At the WC level, CsLiZnSe2 (space group I-4m2) shows a formation energy per atom of -1.09 eV/atom.
At the DD-RSH-CAM level, InAlO3 (space group R-3) shows a calculated band gap of 5.82 eV.
According to r²SCAN, InTi2Mo (space group P4/mmm) has a calculated band gap of 0.00 eV.
According to HSE06, RbLi2SbBr6 (space group R-3) (-1.6% biaxial strain in the (0001) plane) has a calculated direct gap E_g,dir of 3.796 eV, a strain-induced change in total energy of 1.876 meV/atom and a mean in-plane stress σ_∥ (positive = tensile) of -0.553 GPa.
According to r2SCAN+D3(BJ)-ATM, Rb2LaScS4 (space group P2/m) (remark: doubtful) has an average electron effective mass of 0.71 m₀.
At the r²SCAN level, Li4Ta3NbO12 (space group Im-3m) shows a minimum optical phonon frequency ω_min at the Γ point (imaginary modes negative) of -230.6 cm-1, a mean electronic dielectric constant ε_∞ of 4.867, a polarization-averaged long-wavelength refractive index of 2.206 and a n_e − n_o of 0.000.
At the r²SCAN level, K4Br2IClF4 (space group Amm2) shows a calculated direct gap E_g,dir of 2.336 eV.
At the r²SCAN level, LaCu2InO4 (space group P-3m1) (remark: doubtful) shows a hole effective mass (harmonic mean over directions) of 3.628 m₀.
Measurements on Ag2ZnSiS4 (Pc) find a band gap of 3.28 eV (monoclinic, direct). According to HSE06, Ag2ZnSiS4 (space group Pc) has a calculated direct gap E_g,dir of 3.046 eV.
When PbO (P4/nmm) is measured, the band gap is 1.92 eV (α-PbO litharge, tetragonal). According to HISS, alpha-PbO (space group P4/nmm) has a calculated band gap of 2.15 eV.
At the PBEsol level, Ba3InO (space group Pm-3m) (under biaxial strain of +1% in the (001) plane) shows a volume of 32.1 Å3/atom.
According to PET-MAD-S 1.6 (machine-learned potential), Cs2PdF3Cl (space group Amm2) has a shear modulus (VRH average) of 9.02 GPa, an aggregate Young's modulus Y (VRH) of 23.32 GPa, a ν_VRH of 0.293, a polycrystalline longitudinal sound velocity of 2.691 km s⁻¹, an aggregate shear-wave velocity V_S of 1.456 km s⁻¹ and a Θ_D (elastic) of 163.5 K.
At the r²SCAN level, GaN (space group R3m) (on the lattice of AlN) shows an avg. NN distance r_NN of 1.891 Å and a mean Ga-site bond distance (CN = 4) of 1.892 Å.
At the PET-OMAD-S+D3(BJ) (machine-learned potential) level, ordered Si0.75Ge0.25O2 (space group P-4) shows an energy relative to the composition-weighted average of SiO2 and GeO2 in their I-42d forms of 8.758 meV/atom.
At the r2SCAN+SOC level, Ti2GaN (space group P63/mmc) shows a density of states within about 0.2 eV of the Fermi energy of 0.400 states/eV per atom.
At the HSE06 level, CdPbBr6 (space group R-3) (remark: without LO-TO splitting) shows a highest phonon wavenumber at q = 0 (without LO–TO splitting) of 166 cm-1.
At the r2SCAN+D3(BJ)-ATM level, NbVO5 (space group Ama2) shows a calculated band gap of 2.49 eV.
At the SevenNet-0 (machine-learned potential) level, TiTaSb (space group I4/mmm) shows a volume of 19.7 Å3/atom.
According to vdW-DF, delta-AuSn (space group P63/mmc) ((0001) biaxial strain, ε_∥ = +2.4%, ε_⊥ = 0) (remark: doubtful) has a strain-induced change in total energy of 9.787 meV/atom.
According to HSE06, ScPdAg (space group Cmcm) (under +1.5% shear between [010] and [100]) has a density of states within about 0.2 eV of the Fermi energy of 0.346 states/eV per atom, a strain-induced change in total energy of 0.662 meV/atom and a shearing stress of 0.821 GPa.
Measurements on unstrained LuVO4 (I41/amd) find a band gap of 3.79 eV (normal-incidence reflectance maximum). According to optB88-vdW, scheelite-type LuVO4 (space group I41/a) (under biaxial strain of +1.2% in the (110) plane) has a calculated band gap of 2.52 eV.
At the MACE-MPA-0 (machine-learned potential) level, OsPt5 (space group Cmmm) shows a volume of 15.3 Å3/atom.
According to HSE06, ScAgGa (space group P-6m2) (remark: without LO-TO splitting) has a highest phonon wavenumber at q = 0 (without LO–TO splitting) of 211 cm-1.
According to HSE06, MgHg3ZnTe5 (space group R3m) (+2.4% uniaxial strain along [11-20], other dimensions held) has a calculated direct gap E_g,dir of 0.439 eV.